Computed values

crystal; symmetry; lab value; functional; volume [Å³ per atom]
MnGa₁₂; Im3̄, No. 204; -; MACE-MPA-0 (machine-learned potential); 17.6
Ag₂SiSe₃; Cmc2₁, No. 36; -; r2SCAN; 24.7
MgWO₄; C2/c, No. 15; MgWO4 (P2/c): volume = 10.98 Å³/atom (diffraction); rev-vdW-DF2; 12.1
LaPdGa₂Al₄; P4/mmm, No. 123; -; PET-MAD-S 1.6 (machine-learned potential); 18.8
ZrCoGe; P4/nmm; -; r2SCAN; 15.6
ordered LiBr₀.₅I₀.₅; Cm, No. 8; -; r2SCAN; 28.8
Ba₂Ag; Pnma, No. 62; -; r2SCAN; 47.3
Bi₂Se₂Te; R3m, No. 160; Bi2Se2Te (R-3m): volume = 29.43 Å³/atom (diffraction); PET-OMat-S+D3(BJ) (machine-learned potential); 30.1
Ag₄SnSe₅; I4/m, No. 87; -; MACE-MPA-0 (machine-learned potential); 22.1
Ca₃Mg₂Ag; P4/mmm, No. 123; -; PBEsol; 28.0
Pd8CdAu7Bi2; Cm; -; r2SCAN; 17.3
VW3N4; Imm2; -; r2SCAN+SOC; 9.8
CsGeBiBr₆; P312, No. 149; -; PET-MAD-S 1.6 (machine-learned potential); 42.3
ZrAsS; Immm, No. 71; -; PET-MAD-S 1.6 (machine-learned potential); 19.5
TiAgAl₅; Cm, No. 8; -; r2SCAN; 16.4
HfTiZr₂O₂; Pm, No. 6; -; BEEF-vdW; 15.2